Task: estimate the HSE06+D3 result for C10H14MgN4O8 (P-1) (at 1 GPa).
Answer: lattice parameter along the a axis 5.166 Å, unit-cell edge length b 7.053 Å, unit cell dimension c 9.495 Å, ρ 1.745 g/cm3, mean distance to the closest neighbouring atom 1.140 Å and shortest N–neighbor distance in the first coordination shell 1.311 Å

Q: What does r²SCAN give for Sr2NCl (strontium nitride chloride) (R-3m, #166)?
A: The ρ is 4.039 g/cm3, the mean distance to the closest neighbouring atom is 2.746 Å, the lattice parameter along the a axis is 3.893 Å, the unit cell dimension c is 21.12 Å and the ⟨d_NN⟩ (Sr site, 3-fold coordination) is 2.619 Å.
As measured, it has a = 3.889, c = 20.898 Å (powder diffraction).

Q: What does EAM (force field) give for ZrAu3 (Pmmn) (-1.5% biaxial strain in the (010) plane) (remark: doubtful: it relaxed to a cell whose proportions differ from the given one's by over 8%)?
A: The volume is 19.1 Å^3/atom.

Task: estimate the r2SCAN+D3(BJ) result for CTe2 (Cmce) (at 3 GPa).
Answer: lattice parameter along the a axis 6.164 Å, unit-cell edge length b 5.886 Å, unit cell dimension c 8.834 Å, ρ 5.537 g/cm3, mean distance to the closest neighbouring atom 1.913 Å and shortest C–neighbor distance in the first coordination shell 1.913 Å

Q: What does DFT-LDA give for LaRe2B2 (I4/mmm, #139)?
A: The ΔH_f is -0.13 eV atom⁻¹.

Task: estimate the WC result for AuBGeS4 (I-4, #82) (with the lattice vectors of AgBGeS4) (remark: doubtful).
Answer: effective mass of electrons 0.24 m₀

Q: What does SevenNet-l3i5+D3(BJ) (machine-learned potential) give for BaAg2GeSSe3 (P1, #1)?
A: The lowest Γ-point phonon frequency excluding acoustic modes (imaginary reported as negative) is 25.92 cm⁻¹.

Task: estimate the r2SCAN+D3(BJ) result for HfPt2Se6 (C2/m, #12).
Answer: effective mass of electrons 0.61 m₀

Task: estimate the HSE result for BaCaCdSb2 (Cmc21).
Answer: calculated minimum direct band gap 1.079 eV

Q: What does r²SCAN give for Y2CrPt3Si4 (P-4m2, #115)?
A: The calculated band gap is 0.00 eV.

Q: What does GGA-PBEsol give for Ge9Sn (I-4, #82) (biaxially strained by +1.6% in the (001) plane)?
A: The density of states within about 0.2 eV of the Fermi energy is 0.024 states/eV per atom, the energy difference ΔE with respect to the unstrained lattice is 4.125 meV per atom and the mean in-plane stress (negative in compression) is 1.734 GPa.

Task: estimate the mBEEF result for Ba5BiPO2 (Cm, #8).
Answer: ΔH_f -1.85 eV atom⁻¹

Q: What does evGW0@r2SCAN give for TlNbF8 (Amm2, #38)?
A: The calculated minimum direct band gap is 5.625 eV and the 50th-percentile optical transition energy is 12.97 eV.

Task: estimate the GGA-PBEsol result for ZrO2 (zirconia) (Pnma, #62).
Answer: effective mass of electrons 0.74 m₀

Q: What does r²SCAN give for UAsTe (P4/nmm, #129) (biaxially strained by +4.5% in the (001) plane)?
A: The volume is 27.6 Å^3/atom.
Measurements on unstrained UAsTe (P4/nmm) find a volume of 25.36 Å³/atom (diffraction).

Q: What does GGA-PBEsol give for Mn3Pt5 (P4/mmm, #123) (remark: not the ground state)?
A: The polycrystalline transverse sound velocity is 2.069 km/s and the Debye temperature (elastic) is 284.7 K.